Computed values

We ran r2SCAN+U on Gd3CuO6 (P-1) (remark: without LO-TO splitting) and found that its top optical phonon is 629 cm⁻¹.

We ran r2SCAN meta-GGA on ScAl3N4 (Cm) (remark: without LO-TO splitting) and found that its top optical phonon is 752 cm⁻¹.

We ran r2SCAN meta-GGA on Li3V4O12 (P1) (remark: without LO-TO splitting) and found that its top optical phonon is 985 cm⁻¹.

When Hg3GeO4 (P1) is calculated with r2SCANh (remark: without LO-TO splitting), the top optical phonon is 819 cm⁻¹.

When Pb2TeBr2 (P-3m1) is calculated with HSEsol (remark: without LO-TO splitting), the top optical phonon is 131 cm⁻¹.

We ran r2SCANh on La2O2(SO4) (C2/c) (remark: without LO-TO splitting) and found that its top optical phonon is 1171 cm⁻¹.

We ran r2SCAN0 on double perovskite Ba2MgWO6 (Fm-3m) (remark: without LO-TO splitting) and found that its top optical phonon is 850 cm⁻¹. As measured, Ba2MgWO6 (Fm-3m) has a highest zone-centre phonon of 807 cm⁻¹ (300 K, Raman spectroscopy).

When NaNbO3 (R3c) is calculated with r2SCANh (remark: without LO-TO splitting), the top optical phonon is 935 cm⁻¹.